Simulation summary

Q: What does optB88-vdW give for Cr₂SiO₄ (space group Fddd)?
A: The cell length a is 5.746 Å, the unit-cell parameter b is 9.652 Å and the c-axis lattice parameter is 11.062 Å.
When it is measured, a = 5.701, b = 9.585, c = 11.165 Å (diffraction, on the paper's own axes).

Q: What does revPBE give for cubic spinel Ge₃N₄?
A: The cell length a is 8.352 Å.
Measurements on Ge3N4 (Fd-3m) find a = 8.213 Å (γ, spinel).